Simulation summary

| compound | space group | system | theory | calculated energy gap [eV] | expt. |
|---|---|---|---|---|---|
| α-Ti | P63/mmc | -3.6% biaxial strain in the (0001) plane, other dimensions held | DFT-r2SCAN | 0.00 | unstrained Ti (P63/mmc): band gap 0 eV (a metal, no gap) |
| In2GaN3 | P-3m1 | - | WC | 0.41 | - |
| cubic zirconium(III) nitride | - | uniaxial strain ε = +1% along [110] | DFT-PBEsol | 0.00 | unstrained ZrN (NaCl type, Fm-3m): band gap 0 eV (a metal, no gap) |
| cubic HfPtSi | F$\bar{4}$3m | (001) biaxial strain, ε = +2.4% | HSE06@PBE | 1.24 | - |
| cubic boron nitride | F$\bar{4}$3m | - | HSE06@PBE | 5.86 | band gap 6.4 eV (zincblende, 300 K, indirect) |
| trigonal BaAlGeH | P3m1 | uniaxial strain ε = +1.6% along [0001] | DFT-PBEsol | 0.69 | - |
| CdZn2Te3 | I-4m2 | - | DFT-r2SCAN | 1.58 | - |
| rhombohedral ZnCS$_{3}$ | R$\bar{3}$c | - | HSE06@PBE | 1.39 | - |
| zircon-type ZrSiO$_{4}$ | - | - | PBE0@PBE | 7.64 | band gap 6.5 eV (body-centred tetragonal, approximate experimental value) |
| tetragonal GaBP$_{2}$ | P$\bar{4}$m2 | - | DFT-r2SCAN | 0.66 | - |
| cubic Na$_{8}$S$_{3}$O | Pm$\bar{3}$m | - | HSE06@PBE | 3.26 | - |
| B1 barium monoselenide | - | at 6 GPa | GW (G0W0 from PBE) | 2.76 | BaSe (NaCl type, Fm-3m) at ambient pressure: band gap 3.42 eV (single crystal, 2 K, indirect, X conduction band to Γ valence band) |
| Nowotny–Juza lithium zinc arsenide | - | (001) biaxial strain, ε = -3% | GW (G0W0 from PBEsol) | 1.17 | unstrained LiZnAs (F-43m): band gap 1.51 eV |
| layered lithium cobaltate | - | - | PBE0 | 4.96 | - |
| rock-salt rubidium chloride | - | - | PBEsol+D3(BJ) | 5.23 | band gap 8.2 eV (NaCl type) |
| cubic ordered AlAs$_{0.25}$P$_{0.75}$ | P$\bar{4}$3m | - | DFT-r2SCAN | 1.64 | - |
| C15 TaV$_{2}$ | - | (001) biaxial strain, ε = +1% | DFT-PBEsol | 0.00 | unstrained TaV2 (C-15, Fd-3m): band gap 0 eV (a metal, no gap) |
| beta-cristobalite silicon(IV) oxide | I$\bar{4}$2d | (001) biaxial strain, ε = -1.5% | DFT-r2SCAN | 6.61 | unstrained SiO2 (quartz, P3121): band gap 9.0 eV (approximate) |
| common salt | - | - | HSE06@PBE | 6.49 | band gap 9.0 eV |
| antifluorite dimagnesium silicide | - | - | HSE03 | 0.45 | band gap 0.77 eV (antifluorite, 0 K) |
| trigonal Hf$_{2}$TaC$_{3}$ | P$\bar{3}$m1 | - | DFT (LDA) | 0.00 | - |
| trigonal CdZn$_{2}$Sb$_{2}$ | P$\bar{3}$m1 | - | PW91 | 0.00 | - |
| rock-salt strontium monoselenide | - | uniaxial strain ε = -0.75% along [001] | DFT-HSE06 | 2.99 | unstrained SrSe (NaCl type, Fm-3m): optical gap 3.73 eV (300 K, absorption edge) |
| half-Heusler TiCoSb | F-43m | at 4 GPa | DFT-PBEsol | 1.12 | - |
| trigonal CaCd$_{2}$As$_{2}$ | P$\bar{3}$m1 | - | DFT-PBE | 0.34 | - |
| cubic Be$_{5}$Co | F$\bar{4}$3m | - | DFT-PBEsol | 0.00 | - |
| zinc-blende Si$_{0.5}$Ge$_{0.5}$ | - | under biaxial strain of -1.5% in the (001) plane, other dimensions fixed | PBE0 | 1.62 | Si0.5Ge0.5 (alloy, amorphous): optical gap 1.45 eV (film, hydrogenated a-Si,Ge:H, about 50 at.% Ge, glow discharge, Tauc plot) |
| monoclinic ordered BaAl$_{0.5}$Ga$_{0.5}$SiH | Cm | - | DFT (LDA) | 0.45 | - |
| 3C-SiC | F-43m | +1% uniaxial strain along [110] | PBE0 | 2.89 | unstrained SiC (3C, F-43m): band gap 2.36 eV (approximate) |
| NaCl-type lithium bromide | - | - | DFT-PBEsol | 4.99 | band gap 7.95 eV (NaCl structure) |
| cubic K$_{3}$BrO | Pm$\bar{3}$m | using the K$_{3}$AuO cell parameters | PBE+D3(BJ) | 0.88 | - |
| tetragonal zinc(II) fluoride | - | - | PBE0@PBE | 6.94 | band gap 7.0 eV |